Crystal	Space group	Case	Functional	Result	experiment
NbLi2SbO6	#148	-	DFT-PBEsol	single-crystal elastic constant C13 105.0 GPa; single-crystal elastic constant C33 265.9 GPa; single-crystal elastic constant C44 116.4 GPa; Poisson's ratio from the Hill-averaged bulk and shear moduli 0.225; aggregate compressional wave velocity V_P 7.405 km/s; polycrystalline transverse sound velocity 4.413 km/s	-
1T-palladium diselenide	-	ε_[0001] = +1%, uniaxial	MACE-MPA-0 (machine-learned potential)	mean atomic volume 20.5 A^3/atom	unstrained PdSe2 (Pbca): volume = 21.20 Å³/atom (diffraction)
Ca2IrGaN	P4/mmm	-	vdW-DF3-opt1	mean atomic volume 18.5 A^3/atom	-
InGa3Al2P2As4	P1	-	DFT-PBEsol	mean atomic volume 22.7 A^3/atom	-
ordered BeHg0.5Zn0.5Se2	#156	-	DFT-PBEsol	E_form -0.53 eV/atom	-
ordered Mg0.8Hg0.2S0.4Se0.6	#160	-	PET-MAD-S 1.6+D3(BJ) (machine-learned potential)	mean atomic volume 25.1 A^3/atom	-
La4Ba2SO7	#160	under biaxial strain of +4.5% in the (0001) plane	DFT (r2SCAN)	softest optical mode frequency at q = 0 (negative if unstable) 52.93 1/cm	-
AlGa4N2As3	#160	-	hybrid DFT (HSE06)	computed E_gap 0.00 eV	-
tetragonal barium tungsten oxide	-	under 1.5 GPa pressure	HSE06+BSE	E_B of the lowest-lying direct exciton 1.976 eV; E_X (lowest bright state) 4.732 eV; index of refraction at 589 nm (excitons included) 1.951	BaWO4 (I41/a) at ambient pressure: refractive index = 1.84
ZnCuNiTa	#216	-	hybrid DFT (HSE06)	computed E_gap 0.00 eV	-
FeCo4	I4/m	-	hybrid DFT (HSE06)	computed E_gap 0.00 eV	-
Mo3TaW2	#10	-	DFT (LDA)	computed E_gap 0.00 eV	-
CaCu2As2	I4/mmm	-	PET-OMat-S (machine-learned potential)	E_form -0.48 eV/atom	-
Zn4CdMgS6	#25	-	PET-OMat-S+D3(BJ) (machine-learned potential)	softest optical mode frequency at q = 0 (negative if unstable) 43.11 1/cm; κ_l,avg (300 K) 10.49 W m-1 K-1; average lattice thermal conductivity of the isotopically pure crystal at room temperature 11.00 W m-1 K-1	-
CdPb2S3	Immm	+1.6% biaxial strain in the (001) plane	evGW0@r2SCAN	computed direct band gap 1.800 eV	-
PtBaAs2	#10	-	MS2	average DOS within approximately ±0.2 eV of the Fermi level 0.122 states/eV per atom	-